First-principles data

Task: estimate the r2SCAN+D4 result for SmAlO3 (Pnma).
Answer: cell volume per atom 10 Å³/atom
As measured, it has a volume of 10.46 Å³/atom (diffraction).

Q: What does SCAN give for D019 Sc3In?
A: The formation energy per atom is -0.4 eV per atom.

Q: What does vdW-DF2 give for Cd1 Eu1 Ge1 S4 (Ama2)?
A: The cell parameter a is 10.487 Å, the b lattice parameter is 10.485 Å and the unit-cell edge length c is 6.682 Å.

Task: estimate the vdW-DF-cx result for Bi2WO6 (Pca21).
Answer: cell volume per atom 13 Å³/atom
When Bi2WO6 (Pca21) is measured, the volume is 13.55 Å³/atom (diffraction).